{"formula": "AgCd₂InO₄", "sg": "I-42m", "case": "lattice fixed to that of AgZn₂InO₄", "xc": "r2SCAN", "remark": "without LO-TO splitting", "maximum zone-center phonon frequency (no LO-TO splitting) [1/cm]": 689}
{"formula": "Hf2Ru", "sg": "P-3m1", "xc": "r2SCAN-L", "ΔH_f [eV/atom]": -0.32}
{"formula": "V6NiPt", "sg": "Pm-3", "xc": "PBEsol", "bulk modulus K [GPa]": 228}
{"formula": "CaMgAsO4F", "sg": "C2/c", "case": "at 12 GPa", "xc": "r2SCAN", "remark": "without LO-TO splitting", "maximum zone-center phonon frequency (no LO-TO splitting) [1/cm]": 921}
{"formula": "ilmenite-type LiAsO3", "sg": "R-3", "xc": "evGW0@r2SCAN", "calculated E_g (direct) [eV]": 7.214}
{"formula": "Ga₂Al₃P₂Sb₃", "sg": "R3m", "case": "under 1.5 GPa", "xc": "PET-OMAD-S+D3(BJ) (machine-learned potential)", "V/N [Å^3/atom]": 23.8}
{"formula": "Hg₂Mg₂Se₃Te", "sg": "P-4m2", "case": "(100) biaxial strain, ε = -0.8%", "xc": "LDA", "lowest ω_opt(Γ) (< 0 if imaginary) [1/cm]": 15.07}
{"formula": "RuIn2", "sg": "Fddd", "case": "at 3 GPa", "xc": "r2SCAN+SOC", "density of states N(E) averaged over approximately E_F ± 0.2 eV [states/eV per atom]": 0.114}
{"formula": "HfZr2TiO8", "sg": "P-42m", "case": "+0.5% biaxial strain in the (100) plane", "xc": "GW (G0W0@r2SCAN)", "calculated VBM–CBM gap [eV]": 5.36}
{"formula": "Ba4Ga4AlSi3", "sg": "I-42m", "xc": "PBEsol", "remark": "doubtful", "excess enthalpy over a mechanical mixture of P4/nmm BaGaAl and P4/nmm BaGaSi [meV per atom]": 6.006}
{"formula": "CaMgPd₂O₆", "sg": "Amm2", "xc": "r2SCAN", "remark": "doubtful", "m_h* (harmonic average over directions) [m_e]": 2.394}
{"formula": "3R-MoS2", "sg": "R3m", "case": "+3% uniaxial strain along [11-20]", "xc": "GFN1-xTB (tight binding)", "remark": "doubtful: it relaxed to a cell whose proportions differ from the given one's by over 8%", "V/N [Å^3/atom]": 18.1, "measured": "unstrained MoS2 (R3m): volume 17.73 Å³/atom (diffraction)"}
{"formula": "Cu2Si2S3O3", "sg": "Pmm2", "xc": "HSE06+D3(BJ)", "remark": "doubtful: the cell and its end members may not have kept one structure", "excess enthalpy over a mechanical mixture of Pmma CuSiO₃ and Pmma CuSiS₃ [meV per atom]": 129.8}
{"formula": "LaNbSe₄", "sg": "P2/c", "xc": "PBEsol", "remark": "doubtful", "total (electronic + ionic) dielectric constant": 30.0}
{"formula": "ThNCl", "sg": "R-3m", "xc": "r2SCAN", "total (electronic + ionic) dielectric constant": 12.0}
{"formula": "Zr₅Mo", "sg": "C2/m", "case": "under biaxial strain of +2.4% in the (001) plane, other dimensions fixed", "xc": "r2SCAN", "lowest ω_opt(Γ) (< 0 if imaginary) [1/cm]": -44.63}
{"formula": "Al2Se5", "sg": "I4/m", "case": "+1% biaxial strain in the (001) plane, other dimensions held", "xc": "HSE06", "calculated VBM–CBM gap [eV]": 2.38}
{"formula": "Ba₂LaRuO₆", "sg": "R-3", "case": "(0001) biaxial strain, ε = -1.5%", "xc": "HISS", "remark": "not the ground state", "calculated VBM–CBM gap [eV]": 3.21}
{"formula": "CaLaNi₂As₂", "sg": "P-3m1", "xc": "r2SCAN", "density of states N(E) averaged over approximately E_F ± 0.2 eV [states/eV per atom]": 0.377}
{"formula": "ZnPb₂HgS₄", "sg": "P-42m", "xc": "r2SCAN", "ΔH_f [eV/atom]": -0.46}
{"formula": "In₃GaAs₃Sb", "sg": "R3m", "xc": "HSE06", "electron band mass [m_e]": 0.02}
{"formula": "LiIn₂AlCl₆", "sg": "Fm-3m", "xc": "HSE03", "calculated E_g (direct) [eV]": 4.045}
{"formula": "MgMoO₄", "sg": "C2/c", "xc": "MS1", "remark": "doubtful", "m_h* (harmonic average over directions) [m_e]": 1.469}
{"formula": "MnGa₂Se₄", "sg": "I-4", "xc": "LDA", "ΔH_f [eV/atom]": -0.50}